Computed values

Calculations on zinc-blende InN (+3% uniaxial strain along [110]) with PBE (remark: without LO-TO splitting) yield a maximum zone-center phonon frequency (no LO-TO splitting) of 437 cm-1. In the lab, InN (F-43m) shows a highest zone-centre phonon of 457 cm⁻¹ (film, Raman scattering). With MACE-MPA-0 (machine-learned potential), we obtain for IrCoSi2 in Pmn21 (remark: doubtful: it relaxed to a cell whose proportions differ from the given one's by over 8%; without LO-TO splitting) a maximum zone-center phonon frequency (no LO-TO splitting) of 458 cm-1. With PBE, we obtain for B2 RuTi in Pm-3m, No. 221 (at 6 GPa) (remark: without LO-TO splitting) a maximum zone-center phonon frequency (no LO-TO splitting) of 232 cm-1. Calculations on rock-salt InTe (at 1 GPa) with PET-OMat-S (machine-learned potential) (remark: without LO-TO splitting) yield a maximum zone-center phonon frequency (no LO-TO splitting) of 73 cm-1.